1. BiAlBr6 (R-3): TASK (remark: doubtful) direction-averaged hole mass m<sub>h</sub> (harmonic mean) 1.244 m₀
2. Ba2WO5 (Pnma), +1% biaxial strain in the (001) plane: r²SCAN volume 15.6 Å³/atom
3. RbCl (Fm-3m), on the lattice of KCl: HSE06@PBE computed bandgap energy 6.82 eV; vs experiment: unstrained RbCl (rock salt, Fm-3m): band gap 8.5 eV (mostly low-temperature values)
4. 1T-platinum disulfide (P-3m1): r2SCAN+D3(BJ) electron effective mass 0.30 m₀
5. Al<sub>8</sub>AsGa<sub>2</sub>P<sub>4</sub>Sb<sub>5</sub> (C2): r²SCAN electron effective mass 0.24 m₀
6. C16H4Br4N4 (P-1), +2.4% biaxial strain in the (100) plane: r2SCAN+D3(BJ) volume 13.8 Å³/atom
7. CsPo (F-43m): r2SCAN+SOC (remark: doubtful: it includes the strain energy of another functional's geometry) relative energy E<sub>rel</sub> (reference: Pbam structure) 505.3 meV atom⁻¹
8. Cd<sub>3</sub>Se<sub>4</sub>Te<sub>4</sub>Zn<sub>5</sub> (R3m): BEEF-vdW (remark: doubtful: the gap is so narrow that the bands may be crossed or inverted) computed minimum direct band gap 0.086 eV
9. GeNi<sub>6</sub>Sc<sub>4</sub>Si (P-3m1), uniaxially strained by +1.6% along [11-20]: r²SCAN volume 14.0 Å³/atom
10. hafnium ditelluride (P6<sub>3</sub>mc), under biaxial strain of -1.6% in the (0001) plane: r2SCAN+D3(BJ) electronic density of states near the Fermi level (within about 0.2 eV) 0.234 states/eV per atom, strain energy 5.050 meV atom⁻¹, average in-plane stress (σ<sub>xx</sub> + σ<sub>yy</sub>)/2 (tensile > 0) -1.544 GPa
11. NiRhTa<sub>4</sub> (I422): r²SCAN (remark: without LO-TO splitting) highest optical phonon frequency at Γ 342 cm^-1
12. Cu<sub>2</sub>HgS<sub>2</sub>Se<sub>2</sub>Sn (C2): GGA-PBEsol ΔE<sub>f</sub> -0.29 eV atom⁻¹
13. HfNiSi<sub>4</sub>Zr<sub>2</sub> (Pm), under biaxial strain of -0.75% in the (010) plane: MACE-MPA-0 (machine-learned potential) volume 16.2 Å³/atom
14. SnTe<sub>4</sub>Y<sub>2</sub> (Cm), at a pressure of 1 GPa: HSE a-axis length 15.69 Å, length of lattice vector b 4.355 Å, c-axis lattice parameter 7.861 Å, calculated density 5.622 g/cm^3, average nearest-neighbor distance 3.015 Å, d<sub>min</sub>(Y–first shell) 3.004 Å
15. Ti2SnPtS8 (P2/m): MGGAC computed minimum direct band gap 0.950 eV
16. rutile-type iridium oxide: GGA-PBEsol volume 10.5 Å³/atom; vs experiment: volume 10.68 Å³/atom (diffraction)